{"formula": "orthorhombic CIN", "sg": "Pmmn", "case": "pressure: 1.5 GPa", "measured": "CIN (R3m) at ambient pressure: highest zone-centre phonon = 2172 cm⁻¹ (78 K, Raman)", "xc": "rVV10", "remark": "without LO-TO splitting", "highest-frequency Γ mode without LO–TO splitting [cm-1]": 2138}
{"formula": "rhombohedral In4C3", "sg": "R-3m", "xc": "TM", "electronic density of states near the Fermi level (within about 0.2 eV) [states/eV per atom]": 0.039}
{"formula": "monoclinic MgSnN2", "sg": "Cm", "measured": "MgSnN2 (alloy, Fm-3m): band gap = 2.3 eV", "xc": "PBEsol+D3", "computed lowest direct band-gap energy E_dir [eV]": 0.527}
{"formula": "chalcopyrite CuGaTe2", "sg": "I-42d", "case": "-0.5% uniaxial deformation along [110]", "measured": "unstrained CuGaTe2 (chalcopyrite, I-42d): band gap = 1.24 eV (direct)", "xc": "r2SCAN", "computed E_g [eV]": 0.7}
{"formula": "trigonal Ge2MgSSe2", "sg": "P-3m1", "xc": "r2SCAN", "bulk modulus B_0 [GPa]": 66}
{"formula": "tetragonal Y2PdMn3Ga4", "sg": "P-4m2", "xc": "PET-OMat-S (machine-learned potential)", "remark": "doubtful: it relaxed to a cell whose proportions differ from the given one's by over 8%", "volume per atom [Å³ per atom]": 18}
{"formula": "rhombohedral Au2CuIn4", "sg": "R-3m", "xc": "r2SCAN+rVV10", "volume per atom [Å³ per atom]": 21}
{"formula": "tetragonal CuAuAl2Se4", "sg": "I-4", "case": "pressure: 2 GPa", "xc": "GW (G0W0@r2SCAN)", "computed lowest direct band-gap energy E_dir [eV]": 1.634}
{"formula": "orthorhombic SmV2Fe5Co5", "sg": "Imm2", "xc": "PBE", "lattice parameter a [angstrom]": 4.651, "unit-cell edge length b [angstrom]": 8.433, "length of lattice vector c [angstrom]": 8.441}
{"formula": "orthorhombic C8H10", "sg": "Pbca", "case": "-3% biaxial strain parallel to (100)", "xc": "HSE06+D3", "remark": "without LO-TO splitting", "highest-frequency Γ mode without LO–TO splitting [cm-1]": 3438}
{"formula": "tetragonal HgZn4S3Se2", "sg": "I-4m2", "xc": "Stillinger-Weber (force field)", "G_H [GPa]": 24.00, "Hill-averaged Young's modulus [GPa]": 64.88, "c11 [GPa]": 104.9, "c12 [GPa]": 51.35, "c13 [GPa]": 60.60, "c33 [GPa]": 101.9}
{"formula": "cubic Rb3CoH6", "sg": "Fm-3m", "case": "+2.4% biaxial strain parallel to (111)", "xc": "r2SCAN", "conduction-band effective mass [mₑ]": 0.73}